DFT results

PBEsol run on Heusler ScPd2Sn [#225] finished: electron-phonon coupling constant λ = 0.754, electrons' mean free path at 300 K = 3.381 nm; vs observed: electron–phonon coupling constant = 0.52 (polycrystal, by McMillan's formula, inverted McMillan formula from Tc and the Debye temperature)
HSE06 run on Sr3AsBi [Pmmn] finished: lattice constant a = 4.830 Å, lattice constant b = 7.708 Å, lattice constant c = 9.799 Å, density = 4.978 g/cm³, mean distance to the nearest neighbour = 3.191 Å
GLLB-SC run on α-quartz silica, uniaxial [0001] strain of +1% finished: calculated smallest direct gap = 10.18 eV; vs observed: unstrained SiO2 (P42/mnm): optical gap = 8.75 eV (single crystal, 290 K, optical absorption threshold)
LDA run on Rb3WS4 [#217] finished: density of states within about 0.4 eV of the Fermi level = 0.510 states/eV per atom